When V3Al2N (P4132) (+1% biaxial strain in the (001) plane) is calculated with r²SCAN, the density is 5.051 g/cc, the mean NN distance is 2.193 Å, the shortest Al nearest-neighbour distance is 2.451 Å, the first-shell Al bond distance (max.) is 2.844 Å and the strain component in the direction normal to (001) is -0.665 %. We ran GGA-PBEsol on trigonal Ag2AuCl3 (P-3m1, trigonal) and found that its density is 7.109 g/cc, its mean NN distance is 2.723 Å, its lattice parameter along the a axis is 3.911 Å, its lattice parameter c is 9.150 Å and its mean bond length between the Cl site and its 6 nearest neighbours is 2.725 Å. We ran r2SCAN+D3(BJ) on trigonal TaNbS2Te2 (P3m1, trigonal) and found that its density is 7.048 g/cc, its mean NN distance is 2.578 Å, its lattice parameter along the a axis is 3.501 Å, its lattice parameter c is 13.16 Å and its mean bond length between the Nb site and its 6 nearest neighbours is 2.635 Å. When monoclinic Ta2Nb4S15 (Cm, monoclinic) is calculated with r²SCAN, the density is 4.147 g/cc, the mean NN distance is 2.388 Å, the lattice parameter along the a axis is 15.38 Å, the b lattice parameter is 8.553 Å, the lattice parameter c is 8.578 Å and the β angle of the conventional unit cell is 120.4 °. When tetragonal PbVO3 (P4mm, tetragonal) (↑↓↑↓ spin stacking of (100) planes) is calculated with PBE+D3(BJ), the density is 7.430 g/cc and the mean NN distance is 1.941 Å. When tetragonal NiFe7N2 (P4/mmm, tetragonal) is calculated with GGA-PBE, the density is 7.354 g/cc, the mean NN distance is 2.043 Å, the lattice parameter along the a axis is 3.775 Å, the lattice parameter c is 7.570 Å and the mean bond length between the Ni site and its 12 nearest neighbours is 2.660 Å. In the lab, Y2Si2O7 (C2/m) shows a density of 4.05 g/cm³ (keiviite, monoclinic, thortveitite group) and a = 6.875, b = 8.97, c = 4.721 Å (powder diffraction, on the paper's own axes). We ran GGA-PBEsol on β-Y2Si2O7 (C2/m) and found that its density is 4.030 g/cc, its mean NN distance is 1.746 Å, its lattice parameter along the a axis is 6.854 Å, its b lattice parameter is 8.966 Å, its lattice parameter c is 4.740 Å and its β angle of the conventional unit cell is 101.8 °. When H4MnO2Cl2 (C2/m) is measured, the density is 2.272 g/cm³ (pycnometry) and a = 7.406, b = 8.803, c = 3.688 Å (298 K, X-ray powder diffraction, on the paper's own axes). We ran GGA-PBE on H4MnO2Cl2 (C2/m) and found that its density is 2.137 g/cc, its mean NN distance is 1.386 Å, its lattice parameter along the a axis is 7.981 Å, its b lattice parameter is 8.680 Å, its lattice parameter c is 3.747 Å and its β angle of the conventional unit cell is 104.2 °. We ran rVV10 on trigonal AuSb2GaTe5 (P-3m1, trigonal) (P-3m1-ordered, unlike-pair fraction 33%) and found that its density is 6.992 g/cc, its mean NN distance is 3.015 Å, its lattice parameter along the a axis is 4.333 Å and its lattice parameter c is 33.55 Å. We ran GGA-PBE on rhombohedral TlVC2 (R3m, rhombohedral) and found that its density is 7.831 g/cc, its mean NN distance is 1.980 Å, its lattice parameter along the a axis is 3.477 Å, its lattice parameter c is 16.97 Å and its mean bond length between the Tl site and its 4 nearest neighbours is 2.308 Å. When rhombohedral W3Mo3Co7 (R3m, rhombohedral) is calculated with LDA, the density is 13.29 g/cc, the mean NN distance is 2.428 Å, the lattice parameter along the a axis is 4.656 Å, the lattice parameter c is 25.00 Å and the avg. 1NN shell distance (W site) is 2.746 Å. We ran GGA-PBEsol on cubic Ni7Pd (Fm-3m, cubic) and found that its density is 9.769 g/cc, its mean NN distance is 2.496 Å, its lattice parameter along the a axis is 7.059 Å and its mean bond length between the Pd site and its 12 nearest neighbours is 2.496 Å. When rock-salt YSe (Fm-3m) (+2.4% biaxial strain in the (001) plane) is calculated with r²SCAN, the density is 5.601 g/cc, the mean NN distance is 2.862 Å, the shortest Y nearest-neighbour distance is 2.862 Å, the first-shell Y bond distance (max.) is 2.949 Å and the strain component in the direction normal to (001) is -0.618 %. When Al8As5Sb3 (Cm) is calculated with GGA-PBE, the density is 3.828 g/cc, the mean NN distance is 2.522 Å, the lattice parameter along the a axis is 13.88 Å, the b lattice parameter is 4.187 Å, the lattice parameter c is 14.49 Å and the β angle of the conventional unit cell is 100.1 °. We ran GGA-PBEsol on orthorhombic HgBe2SeTe2 (Imm2, orthorhombic) and found that its density is 6.367 g/cc, its mean NN distance is 2.425 Å, its lattice parameter along the a axis is 4.014 Å, its b lattice parameter is 4.059 Å, its lattice parameter c is 17.70 Å and its mean bond length between the Be site and its 4 nearest neighbours is 2.407 Å. We ran GGA-PBE on InGaAs2 (P3m1) and found that its density is 5.195 g/cc, its mean NN distance is 2.553 Å, its lattice parameter along the a axis is 4.210 Å, its lattice parameter c is 20.89 Å and its mean bond length between the As site and its 4 nearest neighbours is 2.591 Å.